Calculations on a neutral Ti vacancy in MnTiSe3 (P1) (30-atom cell, from the pure elements) with PET-OMat-S (machine-learned potential) (remark: doubtful: it includes the strain energy of another functional's geometry) yield a formation enthalpy of 2.06 eV.
With PET-OMAD-S (machine-learned potential), we obtain for the SrSnP(100) surface (P4/nmm, tetragonal) (4.3 Å film) a surface energy of 0.69 J/m².
Calculations on the tetragonal Fe2As(100) surface (P4/nmm, tetragonal) (3.7 Å film) with DFT-PBE yield an E_vac − EF of 4.46 eV.
Calculations on the Ti2ZrCN2(11-20) surface (P3m1, trigonal) (4.6 Å film) with DFT (LDA) yield an E_vac − EF of 3.39 eV.
Calculations on a Bi_Se center (site 3 of 4) in ordered W0.75Mo0.25Se2 (Pmm2, orthorhombic) (1 in 16) with PBE+D3(BJ) (remark: doubtful: the moment doesn't fit the electron count, so bands are partly filled on this k-mesh) yield a total spin magnetic moment of the cell of 0.672 μ_B and a max. atomic spin moment ms of 0.091 μ_B.
With DFT-r2SCAN, we obtain for β-MoSi2 (P6222) a unit cell dimension a of 4.586 Å and a unit cell dimension c of 6.580 Å. As measured, it has a = 4.642 Å (CrSi2 type (C40), high-temperature).
With PBE+D3, we obtain for a two-dimensional crystal of MgSn2O3 (C2/m, monoclinic) (1 layer) an electron affinity of 2.09 eV.
With DFT-PBE, we obtain for a B_i (q = 0) center in Be2YNbSi2 (P-3m1, trigonal) (under +2% of biaxial strain in the (0001) plane (on the ordered crystal's own axes), 24-atom cell) an electronic density of states near the Fermi level (within about 0.4 eV) of 0.272 states/eV per atom.
Calculations on SnBiSbTe4 (R3m, rhombohedral) with MS2 (remark: doubtful: the gap is so narrow that the bands may be inverted) yield a hole effective mass mh* harmonically averaged over directions of 0.068 mₑ.
With DFT-r2SCAN, we obtain for a neutral P vacancy in Al3PAs2 (P3m1) (24-atom cell, from the pure elements) a formation enthalpy of 4.48 eV.
Calculations on an In_Ti center (site 2 of 2) in 6H-BaTiO3 (1 in 6) with DFT-PBE yield a unit cell dimension a of 5.823 Å, a unit cell dimension c of 14.30 Å, an average distance from the dopant site to its 6 nearest neighbors of 2.160 Å and an atomic volume change ΔΩ/Ω0 of 3.926 %.
With DFT-r2SCAN, we obtain for the (0001) surface of β-Si3N4 (P63/m) (4.4 Å film) an electron affinity of 4.39 eV. In experiments on Si3N4 (amorphous), the electron affinity is 2.1 eV.
With HSEsol, we obtain for ordered In0.5Al0.5P0.5As0.5 (R3m, rhombohedral) a theoretical largest gap near EF of 1.417 eV and a theoretical E_LUMO − E_HOMO of 1.417 eV.
Calculations on ordered Mg0.5Zn0.5Se (R3m, rhombohedral) with HSE06@PBE yield a theoretical band gap of 2.80 eV.
Calculations on a V_S (q = 0) center (site 1 of 4) in Mo3ReS8 (Pmm2, orthorhombic) (24-atom cell) with DFT (LDA) (remark: doubtful) yield an electronic density of states near the Fermi level (within about 0.4 eV) of 0.326 states/eV per atom.
Calculations on Au5As (R32, rhombohedral) with DFT-PBEsol yield an electronic density of states near the Fermi level (within about 0.4 eV) of 0.353 states/eV per atom.
With rigid-ion Morse (force field), we obtain for the ZnSnO3(100) surface (C2/m, monoclinic) (12.6 Å film) a surface energy of 1.03 J/m².
With PET-MAD-S 1.6 (machine-learned potential), we obtain for Si7Ge2C2Sn3 (Cm) a Debye temperature ΘD from the average sound velocity of 415.1 K.
With PBE+D3(BJ), we obtain for 2H-WSe2 (P63/mmc, hexagonal) a theoretical largest gap near EF of 0.857 eV and a theoretical E_LUMO − E_HOMO of 0.857 eV. Measurements on WSe2 (P63/mmc) find a band gap of 1.2 eV (layer-type).
Calculations on ordered Na0.5Li0.5CuO (Immm, orthorhombic) with DFT-PBEsol yield a theoretical band gap of 1.46 eV.
With DFT-r2SCAN, we obtain for HfNb2WO8 (Pmmm, orthorhombic) an electronic density of states near the Fermi level (within about 0.4 eV) of 0.451 states/eV per atom.
With r2SCAN+D3(BJ)-ATM, we obtain for a Cd_Sc center (6-fold site) in ScGaO3 (Cm, monoclinic) (1 in 6) a total spin magnetic moment of the cell of 1 μ_B and a max. atomic spin moment ms of 0.226 μ_B.
With DFT-PBE, we obtain for CoPtGeSi (P21, monoclinic) an electronic density of states near the Fermi level (within about 0.2 eV) of 0.385 states/eV per atom.
Calculations on TiNbRu2 (P4/mmm, tetragonal) with PET-OMat-S (machine-learned potential) yield a formation energy per atom of -0.46 eV/atom.
With DFT-PBE, we obtain for the Ca3BN3(110) surface (P4/mmm, tetragonal) (10.1 Å film) a surface energy of 0.58 J/m².
Calculations on a P_Sb (q = 0) center in ordered AlP0.25As0.5Sb0.25 (Pmm2, orthorhombic) (32-atom cell, from the pure elements) with PET-OMat-S+D3(BJ) (machine-learned potential) yield a formation enthalpy of -1.02 eV.
Calculations on RbO3Br (R3m, rhombohedral) with PBEsol+D3(BJ) yield an average volume per atom of 16.6 Å3/atom.
With DFT (LDA), we obtain for c-BP a theoretical largest gap near EF of 1.245 eV and a theoretical E_LUMO − E_HOMO of 1.245 eV. Experimentally, it has a band gap of 2.0 eV (300 K).
With DFT-PBE, we obtain for YScInN3 (Imm2, orthorhombic) an average volume per atom of 13.1 Å3/atom.
Calculations on orthorhombic Cu2GeSe3 (Imm2, orthorhombic) with PET-MAD-S 1.6 (machine-learned potential) yield an average volume per atom of 21.6 Å3/atom. In experiments on Cu2GeSe3 (Cc), the volume is 21.48 Å³/atom (293 K, diffraction).
Calculations on ordered Ba0.5Sr0.5TiO3 (P4/mmm, tetragonal) with MACE-MPA-0 (machine-learned potential) yield an average volume per atom of 12.7 Å3/atom.
With rVV10, we obtain for a V_Se (q = 0) center (site 3 of 3) in ordered Sn0.25Ge0.75S0.25Se0.75 (Pm, monoclinic) (32-atom cell, from the pure elements) a formation enthalpy of 2.21 eV.